| Crystal | Symmetry | Case | measured | Functional | Remark | Result |
|---|---|---|---|---|---|---|
| Sn₂ZrHfS₈ | C2/m, No. 12 | point defect Zr_Sn[0], 24-atom supercell, referenced to the pure elements | - | vdW-DF3-opt1 | doubtful: it includes the strain energy of another functional's geometry | formation enthalpy -3.76 eV |
| MoBi₂O₆ | P4₂/mnm, No. 136 | point defect Ti_Bi, 1 out of 8 | undoped MoBi2O6 (orthorhombic gamma (Aurivillius), Pca21): band gap = 2.64 eV (powder, UV-visible diffuse reflectance) | DFT-HSE06 | doubtful | computed largest Eg near the Fermi energy 1.035 eV |
| MgRh2Al | Fm-3m | - | - | DFT-r2SCAN | - | unit-cell parameter a 6.042 Å |
| Ru₄VSc₃ | P4/mmm, No. 123 | point defect Mg_Sc (14-fold site), 1 out of 12 | - | optB88-vdW | doubtful: it includes the strain energy of another functional's geometry | substitution energy 1.51 eV |
| Au₂Sc₃Mg | P4/mmm, No. 123 | - | - | r²SCAN+SOC | - | atomic volume 20.5 Å³ per atom |
| Pd4Ni2Si7Ge | Cm | - | - | DFT-r2SCAN | - | atomic volume 15.0 Å³ per atom |
| Ir₂TaTi₅ | P4̄m2, No. 115 | point defect V_Ti[0] (site 2 of 2), 32-atom supercell | - | vdW-DF-cx | - | average DOS within approximately ±0.4 eV of the Fermi level 1.155 states/eV per atom |
| (001)-oriented SnGe₂ surface | Cmcm, No. 63 | H-terminated 13.7 Å slab | - | DFT (LDA) | - | work function 3.83 eV |
| LaSe2 | C2/m | neutral F interstitial, 24-atom cell, Se-rich | - | DFT-PBEsol | - | formation enthalpy -2.23 eV |
| HgK₂Te₂ | Ibam, No. 72 | point defect Sb_Te, 1 out of 12 | - | r²SCAN+rVV10 | - | computed highest occupied to lowest unoccupied eigenvalue gap 0.472 eV |
| In₂Ni₆C | Fm3̄m, No. 225 | - | - | DFT-r2SCAN | - | unit-cell parameter a 7.519 Å; ρ 9.278 g/cc; average nearest-neighbor distance 2.066 Å; minimum interatomic distance 1.897 Å |
| Ga₃InPAs₃ | Pmm2, No. 25 | - | - | vdW-DF-cx | - | computed largest Eg near the Fermi energy 0.512 eV; computed highest occupied to lowest unoccupied eigenvalue gap 0.512 eV |
| AgEuSeF | - | (101) thin film, approx. thickness 11 Å, Te instead of the outermost Se | - | DFT-PBEsol | doubtful | work function 3.80 eV |
| (100)-oriented Sc₂Si₃ surface | Fdd2, No. 43 | t_film = 9.0 Å | - | N12-SX | - | average DOS within approximately ±0.2 eV of the Fermi level 0.361 states/eV per atom |
| Al₃Au₇ | P6₃mc, No. 186 | point defect Cd_Al, 1 out of 12 | - | DFT-HSE06 | - | substitution energy 0.58 eV |
| SnZrS₂Se₂ | Cm, No. 8 | - | - | r²SCAN+D3(BJ) | - | average layer spacing d_avg 6.089 Å |